First-principles data

r²SCAN gives SrAuCuSi$_{2}$ [No. 22] a density of states within about 0.4 eV of the Fermi level of 0.308 states/eV per atom. LDA predicts that LaMnSbO6 [P312] (-1% biaxial strain in the (10-10) plane) has a largest spin moment on one atom of 2.859 μB. r²SCAN gives PdRh$_{3}$ [No. 123] a volume of 14.0 Å³/atom. HSE06 predicts that NbRuCo$_{2}$ [No. 123] (+4.5% shear strain between [001] and [110]) has a calculated band gap of 0.00 eV. r²SCAN gives titanite-type CaAlSiO$_{4}$F a mean electronic relative permittivity of 2.779 and a long-wavelength refractive index (mean over directions) of 1.667. PBEsol predicts that Ni$_{2}$Ga$_{2}$Ge [No. 164] has a lowest optical phonon at the zone centre (negative if imaginary) of 124.7 cm⁻¹, a resistivity from phonons at 300 K (in the basal plane) of 8.588 μΩ cm, a resistivity from phonons at 300 K (along c) of 17.46 μΩ cm, an electron-phonon coupling constant λ of 0.202 and an electrons' mean free path at 300 K of 15.44 nm. HSE06 gives La$_{6}$IrO$_{12}$ [No. 148] (+2.4% uniaxial strain along [0001]) (remark: without LO-TO splitting) a top optical phonon of 690 cm-1. r²SCAN gives Li2AlRhO4 [P2/m] (remark: without LO-TO splitting) a top optical phonon of 636 cm-1. GLLB-SC gives Al$_{2}$Te$_{5}$ [No. 36] (+1% biaxial strain in the (001) plane) a calculated smallest direct gap of 2.053 eV. HSE06 gives SrZnO$_{2}$ [No. 63] (on the lattice of BaZnO2) a calculated band gap of 3.13 eV. Measurements on SrZnO2 (Pnma) find a band gap of 3.95 eV (nanostructure, optical absorption edge). SOGGA gives YSbO$_{4}$ [No. 141] a mean electronic relative permittivity of 3.989, a long-wavelength refractive index (mean over directions) of 1.997 and a birefringence (extraordinary less ordinary index) of 0.155. BLYP predicts that TaMo$_{2}$N$_{3}$ [No. 38] (on the lattice of TaNb2N3) has a density of states within about 0.2 eV of the Fermi level of 0.554 states/eV per atom. HSE06 predicts that MgLa$_{2}$HfO$_{6}$ [No. 148] has a volume of 13.0 Å³/atom. BEEF-vdW predicts that SiC [Cmmm] (at 3 GPa) (remark: doubtful: the k-mesh, or the interpolation on it, may be too coarse; without LO-TO splitting) has a top optical phonon of 1425 cm-1. In experiments on SiC (3-layer polytype, F-43m) at ambient pressure, the highest zone-centre phonon is 795 cm⁻¹ (Raman). LDA predicts that CrFeSe2 [P-4m2] (remark: not the ground state) has a density of states within about 0.2 eV of the Fermi level of 0.566 states/eV per atom, a mean Fermi velocity of 2.606 10⁵ m/s, a spin polarisation near the Fermi level of -8.82 % and a largest spin moment on one atom of 1.705 μB. PBEsol gives K2TeI6 [Fm-3m] a volume of 41.7 Å³/atom. LDA gives HgCd$_{3}$SSe$_{3}$ [No. 8] (remark: doubtful: the gap is so narrow that the bands may be inverted) a mean electron mass of 0.03 m_e. rev-vdW-DF2 gives Sb2S2Te [C2/m] a density of 5.231 g/cm³, a mean distance to the nearest neighbour of 2.784 Å, a lattice constant a of 20.76 Å, a lattice constant b of 4.038 Å, a lattice constant c of 7.001 Å and a β of the conventional cell of 109.7 °. MACE-MPA-0 (machine-learned potential) predicts that Ti$_{3}$VCN [No. 44] (remark: without LO-TO splitting) has a top optical phonon of 618 cm-1. DD-r2SCANH predicts that PbBiO$_{2}$F [No. 11] (+1.5% uniaxial strain along [001]) has a calculated smallest direct gap of 4.199 eV. r²SCAN gives MnCo$_{2}$Pd [No. 99] (at 9 GPa) a lowest optical phonon at the zone centre (negative if imaginary) of 128.4 cm⁻¹. HSE06 predicts that BaYAgSSe$_{2}$ [No. 63] has a calculated smallest direct gap of 2.660 eV. r2SCAN+D3(BJ) gives Pt5Se6Te4 [P3m1] (+2.25% uniaxial strain along [11-20]) (remark: without LO-TO splitting) a top optical phonon of 209 cm-1. r²SCAN predicts that Sr4BrCl7 [Pm] has an energy of formation of -2.80 eV/atom.